Calculated properties

| Crystal | Symmetry | System | experimental value | Method | Remark | Result |
|---|---|---|---|---|---|---|
| Ga4InN5 | Immm | - | - | SevenNet-0 (machine-learned potential) | - | ΔHf 0.0 eV atom⁻¹ |
| orthorhombic Zr3Co4Ge4 | Immm, No. 71 | -0.8% biaxial strain in the (001) plane | - | PET-OMat-S (machine-learned potential) | - | min. optical phonon freq. at Γ (imag. as negative) 63.86 1/cm |
| rhombohedral Ge2Bi2Se5 | R3m, No. 160 | - | - | rVV10 | - | volume per atom 28 Å3/atom |
| orthorhombic Ga3AlAsSb3 | Pmm2, No. 25 | -1.2% biaxial strain in the (100) plane | - | HLE17 | - | calculated smallest valence-to-conduction band gap at the same k-point 0.474 eV |
| trigonal KBaBiI6 | P312, No. 149 | - | - | HSE06 | - | calculated energy gap 3.7 eV |
| monoclinic CaWO4 (calcium wolframate) | P2/c, No. 13 | -1.6% biaxial strain in the (100) plane | unstrained CaWO4 (I41/a): static permittivity 10 (ceramic, microwave frequency, sintered 1150 C) | PBEsol | - | static dielectric constant ε0 15 |
| tetragonal Sr2Ir2InSi | P4mm, No. 99 | - | - | PBEsol | - | volume per atom 24 Å3/atom |
| trigonal Sr2PdPtO6 | P312, No. 149 | - | - | PBEsol | - | average ε∞ 4.985; directionally averaged long-wavelength refractive index 2.233 |
| orthorhombic BaTiMnSb2O | Pmmm, No. 47 | - | - | r2SCAN | - | DOS within ~0.2 eV of EF 0.484 states/eV per atom; spin polarisation of the electronic states near the Fermi level -9.67 %; largest atomic spin magnetic moment 3.776 μ_B |
| orthorhombic Ca2VO3 | Immm, No. 71 | +1.6% uniaxial strain along [010], other dimensions held | - | HISS | - | calculated energy gap 4.6 eV |
| orthorhombic ZrMoS4 | Pmmn, No. 59 | +3.6% uniaxial strain along [100] | - | HSE06+D3(BJ) | - | DOS within ~0.4 eV of EF 0.304 states/eV per atom; strain energy 12.21 meV/atom; tension-positive uniaxial stress 5.483 GPa |
| RbCdP | P-6m2 | - | - | PBEsol | - | volume per atom 29 Å3/atom |
| Ti2CuAl5 | P4/mmm | - | - | WC | - | calculated energy gap 0.0 eV |
| Ba2SnS4 | Ama2 | - | - | PBEsol | - | min. optical phonon freq. at Γ (imag. as negative) 39.02 1/cm; average ε∞ 5.370; directionally averaged long-wavelength refractive index 2.317 |
| Ta3NbAsN3 | Cm | - | - | MS1 | - | DOS within ~0.2 eV of EF 0.068 states/eV per atom |
| rhombohedral PbSnTe2 | R3m, No. 160 | - | Pb0.5Sn0.5Te (alloy, cubic rocksalt, Fm-3m): highest zone-centre phonon 29.04 cm⁻¹ (5 K, inelastic neutron scattering) | HISS | without LO-TO splitting | highest optical phonon frequency at Γ 146 1/cm |